We ran PBE+U on clinopyroxene LiCrGe2O6 (space group P2_1/c, monoclinic) and found that its volume is 11.3 Å³/atom. As measured, it has a volume of 10.79 Å³/atom (295 K, diffraction). We ran HSE06+D3 on tetragonal scheelite bismuth orthovanadate and found that its calculated band gap is 3.31 eV.